Simulation summary

formula, space group, system, theory, remark, result, measured
Ti₂N₂O, C2/m, at the lattice parameters of Hf₂N₂O, vdW-DF-cx, -, theoretical smallest direct gap 1.541 eV, -
Cs₃KAu₂P₂, Pm, -, PBEsol+D3, -, theoretical smallest direct gap 0.786 eV, -
marcasite FeS₂, -, ε_biax = +0.75% in the (001) plane, WC, -, theoretical smallest direct gap 1.193 eV, -
LiScSTe, P3m1, at the lattice parameters of LiLuSTe, GGA-PBEsol, -, theoretical smallest direct gap 1.350 eV, -
Bi₂OTe₂, C2/m, -, HSE06+D3(BJ), -, theoretical smallest direct gap 0.583 eV; shear modulus (Hill average) 20.02 GPa; Young's modulus (Hill average) 50.36 GPa; Poisson's ratio (Hill average) 0.258, -
R-Nb₂O₅, C2/m, uniaxial strain ∥ [010]: +1%, GGA-PBEsol, -, theoretical smallest direct gap 2.912 eV, "unstrained Nb2O5 (orthorhombic T-phase, Pbam): band gap 3.42 eV (powder, UV-vis spectroscopy)"
Cs₂AgBiCl₆ double perovskite, -, -, PBE0, -, theoretical smallest direct gap 4.548 eV, -
GaNbO₄, I4̄, uniaxial strain ∥ [110]: +1%, AK13, -, theoretical smallest direct gap 5.700 eV, -
MgCd₂ZnSe₄, Pmm2, -, HSE06, -, theoretical smallest direct gap 2.134 eV, -
Ca3SnF2, Cmcm, -, r²SCAN, -, theoretical smallest direct gap 1.274 eV, -
Cd₃STe₂, Imm2, -, DD-RSH-CAM, -, theoretical smallest direct gap 1.632 eV, -
HgCd₃STe₃, R3m, -, HISS, -, theoretical smallest direct gap 0.945 eV, -
RbAuC₂, P4/mmm, uniaxial strain ∥ [001]: -1.5%, HSE06, -, theoretical smallest direct gap 2.969 eV, -
MgCd₂Zn₅Te₈, P3m1, -, SCAN0, -, theoretical smallest direct gap 2.712 eV, -
Ca₃Ga₂O₆, I4/mmm, -, GGA-PBEsol, -, theoretical smallest direct gap 2.532 eV, -
Cu₂InGaTe₄, I4̄, -, rVV10, doubtful: the gap is so narrow that the bands may be crossed or inverted, theoretical smallest direct gap 0.104 eV, "Cu2InGaTe4 (alloy, I-42d): band gap 1.27 eV (film, optical absorption)"